We ran r²SCAN on Ga2Al2AsBi3 [P3m1, No. 156] (remark: doubtful; metallic, and in good metals electrons carry most of the heat; the lattice part leaves out scattering by electrons, so may be too high) and found that its lattice thermal conductivity κ_L along c at 300 K is 7.784 W/(m K). As measured, BN (P63/mmc) has a thermal conductivity of 2.9 W/(m K) (hexagonal (α-BN), along c). We ran r²SCAN+rVV10 on h-BN [P63/mmc] (remark: doubtful) and found that its lattice thermal conductivity κ_L along c at 300 K is 6.047 W/(m K). We ran r²SCAN on ordered In0.2Al0.8P [R3m, No. 160] (remark: doubtful) and found that its lattice thermal conductivity κ_L along c at 300 K is 15.06 W/(m K). We ran r²SCAN on InAl2N3 [P-3m1, No. 164] (+3% strain applied along the [1-100] axis) (remark: doubtful) and found that its lattice thermal conductivity κ_L along c at 300 K is 9.756 W/(m K). We ran r²SCAN on Al7P2As3Sb2 [R3m, No. 160] (remark: doubtful) and found that its lattice thermal conductivity κ_L along c at 300 K is 16.68 W/(m K). We ran GGA-PBEsol on GaAl2N3 [I4/mmm, No. 139] (pressurized to 20 GPa) (remark: doubtful) and found that its lattice thermal conductivity κ_L along c at 300 K is 39.14 W/(m K). We ran GGA-PBEsol on MgZrN2 [R-3m, No. 166] (-3% equibiaxial strain in (0001)) (remark: doubtful: two programs disagree under PBEsol) and found that its lattice thermal conductivity κ_L along c at 300 K is 17.02 W/(m K). When GeZr3O8 [I-42m, No. 121] is calculated with r²SCAN (remark: doubtful), the lattice thermal conductivity κ_L along c at 300 K is 4.349 W/(m K). Experiment gives Ge0.25Si0.75 (alloy, amorphous) a thermal conductivity of 0.76 W/(m K) (298 K, cross-plane, sputtered film). When ordered Ge0.25Si0.75 [P-4m2, No. 115] (pressurized to 0.5 GPa) is calculated with r²SCAN (remark: doubtful: two programs disagree under PBEsol), the lattice thermal conductivity κ_L along c at 300 K is 77.03 W/(m K). When ZrCuSiAs-type LaZnAsO is calculated with r²SCAN (remark: doubtful: two programs disagree under PBEsol), the lattice thermal conductivity κ_L along c at 300 K is 3.508 W/(m K). In the lab, SnS2 (P-3m1) shows a thermal conductivity of 3.45 W/(m K) (nanostructure, 16 nm, in the basal plane, 295 K, microfabricated thermoelectric measurement platform). When 2H-SnS2 [P-3m1] (at 1.5 GPa) is calculated with rev-vdW-DF2 (remark: doubtful: two programs disagree under rev-vdW-DF2), the lattice thermal conductivity κ_L along c at 300 K is 3.106 W/(m K). When stannite Cu2HgGeS4 [I-42m] is calculated with r²SCAN (remark: doubtful), the lattice thermal conductivity κ_L along c at 300 K is 1.371 W/(m K). We ran r²SCAN on Al2CO [I-42d, No. 122] (+2% strain applied along the [100] axis) (remark: doubtful: two programs disagree under PBEsol) and found that its lattice thermal conductivity κ_L along c at 300 K is 42.28 W/(m K). When Mg2Zn3SSe4 [R3m, No. 160] is calculated with r²SCAN (remark: doubtful), the lattice thermal conductivity κ_L along c at 300 K is 7.809 W/(m K). When Zn5S2SeTe2 [R3m, No. 160] is calculated with r²SCAN (remark: doubtful), the lattice thermal conductivity κ_L along c at 300 K is 5.516 W/(m K). We ran GGA-PBEsol on Hg3Zn2Se5 [R3m] (remark: doubtful) and found that its lattice thermal conductivity κ_L along c at 300 K is 0.433 W/(m K). When ordered Cd0.25Zn0.75O [P-4m2, No. 115] is calculated with r²SCAN (remark: doubtful: two programs disagree under PBEsol), the lattice thermal conductivity κ_L along c at 300 K is 8.613 W/(m K). As measured, CaCl2 (Pnnm) has a thermal conductivity of 0.04 W/(cm K). When CaCl2 [P-3m1, No. 164] is calculated with r²SCAN+D3(BJ) (remark: doubtful: two programs disagree under rev-vdW-DF2), the lattice thermal conductivity κ_L along c at 300 K is 1.217 W/(m K). We ran GGA-PBEsol on Zn7S5Te2 [R3m, No. 160] (remark: doubtful) and found that its lattice thermal conductivity κ_L along c at 300 K is 5.712 W/(m K). When BaZrN2 [P4/nmm, No. 129] is calculated with GGA-PBEsol (remark: doubtful), the lattice thermal conductivity κ_L along c at 300 K is 3.277 W/(m K). We ran r²SCAN on MgCdSTe [R3m, No. 160] (remark: doubtful) and found that its lattice thermal conductivity κ_L along c at 300 K is 5.071 W/(m K). We ran r²SCAN on KBaSeCl [P4/mmm] (remark: doubtful: two programs disagree under PBEsol) and found that its lattice thermal conductivity κ_L along c at 300 K is 3.121 W/(m K). We ran GGA-PBEsol on Ga5P3AsSb [R3m, No. 160] (remark: doubtful) and found that its lattice thermal conductivity κ_L along c at 300 K is 10.10 W/(m K). Experiment gives MoTe2 (P63/mmc) a thermal conductivity of 2.5 W/(m K) (single crystal, along c, 300 K, TDTR). When MoTe2 [P63mc] is calculated with r²SCAN+rVV10 (remark: doubtful: the k-mesh, or the interpolation on it, may be too coarse), the lattice thermal conductivity κ_L along c at 300 K is 0.981 W/(m K). When CdHgZn3Te5 [R3m] is calculated with GGA-PBEsol (remark: doubtful: the k-mesh, or the interpolation on it, may be too coarse), the lattice thermal conductivity κ_L along c at 300 K is 1.598 W/(m K). We ran r²SCAN on ordered Cd0.5Hg0.5Te [P-4m2, No. 115] (3:3 superlattice) (remark: doubtful) and found that its lattice thermal conductivity κ_L along c at 300 K is 0.924 W/(m K). We ran r²SCAN on InGaAl3P5 [R3m, No. 160] (remark: doubtful) and found that its lattice thermal conductivity κ_L along c at 300 K is 15.21 W/(m K). When AlBN2 [R3m, No. 160] (pressurized to 15 GPa) is calculated with r²SCAN (remark: doubtful), the lattice thermal conductivity κ_L along c at 300 K is 57.73 W/(m K). We ran GGA-PBEsol on CdZn5S3Te3 [P3m1, No. 156] (remark: doubtful: two programs disagree under PBEsol) and found that its lattice thermal conductivity κ_L along c at 300 K is 1.567 W/(m K). When MgCd3HgSe5 [R3m, No. 160] is calculated with GGA-PBEsol (remark: doubtful: two programs disagree under PBEsol), the lattice thermal conductivity κ_L along c at 300 K is 1.127 W/(m K). We ran r²SCAN on SnSi5 [I-4m2] (remark: doubtful: two programs disagree under PBEsol) and found that its lattice thermal conductivity κ_L along c at 300 K is 31.91 W/(m K). We ran r²SCAN on Cu2HgO4 [I41/amd, No. 141] (remark: doubtful) and found that its lattice thermal conductivity κ_L along c at 300 K is 0.289 W/(m K).